Computed values

* cubic MoTaNb2 (Fm-3m): LDA+SOC density of states within about 0.2 eV of the Fermi level 1.063 states/eV per atom, mean Fermi velocity 5.894 10⁵ m/s
* tetragonal SnZrLaKO6 (I-4), ε_biax = +1% in the (110) plane: DFT (r2SCAN) hole mass (harmonic mean over directions) 1.729 m_e, energy relative to the unstrained cell 2.788 meV/atom, mean in-plane stress, positive in tension 3.362 GPa
* monoclinic AgLa4Se7 (C2/m): DFT (PBEsol) volume 27.3 Å³ per atom
* cubic Sc3S4 (I-43d): DFT (PBEsol) volume 16.9 Å³ per atom
* monoclinic vanadium ditelluride, +5.4% shear deformation between [100] and [010]: r²SCAN+D3(BJ) density of states within about 0.2 eV of the Fermi level 0.501 states/eV per atom, energy relative to the unstrained cell 7.073 meV/atom, shear stress 1.698 GPa
* orthorhombic CaLiCl3 (Cmc2_1): vdW-DF-C09 (remark: doubtful) hole mass (harmonic mean over directions) 2.442 m_e
* 10H-zinc(II) sulfide (P6_3mc), +1.5% shear deformation between [11-20] and [1-100]: GW (G0W0 from r²SCAN) (remark: doubtful: the k-mesh, or the interpolation on it, may be too coarse) calculated smallest direct gap 3.557 eV; vs measured: unstrained ZnS (sphalerite, F-43m): band gap = 3.6 eV (at Γ)
* BaRh3Zn2 (P6/mmm), -3.6% biaxial strain in the (0001) plane, other dimensions held: OFR2 (remark: doubtful: the average over energy may be far from the value at the Fermi level itself, and can even change the other way) density of states within about 0.2 eV of the Fermi level 1.005 states/eV per atom
* trigonal MgGeZnSe3 (P3m1), external pressure of 1.5 GPa: r²SCANh volume 20.1 Å³ per atom
* WMoIr2Co4 (Amm2): SevenNet-0 (machine-learned potential) lowest optical phonon at the zone centre (negative if imaginary) 47.88 cm⁻¹
* tetragonal ordered Mg0.5Cd0.5 (P4/mmm): DFT-LDA volume 19.7 Å³ per atom; vs measured: Mg0.5Cd0.5 (Pmma): volume = 21.31 Å³/atom (diffraction)
* eriochalcite (H4CuO2Cl2), external pressure of 2.5 GPa: r²SCAN+D3(BJ) (remark: doubtful) hole mass (harmonic mean over directions) 3.472 m_e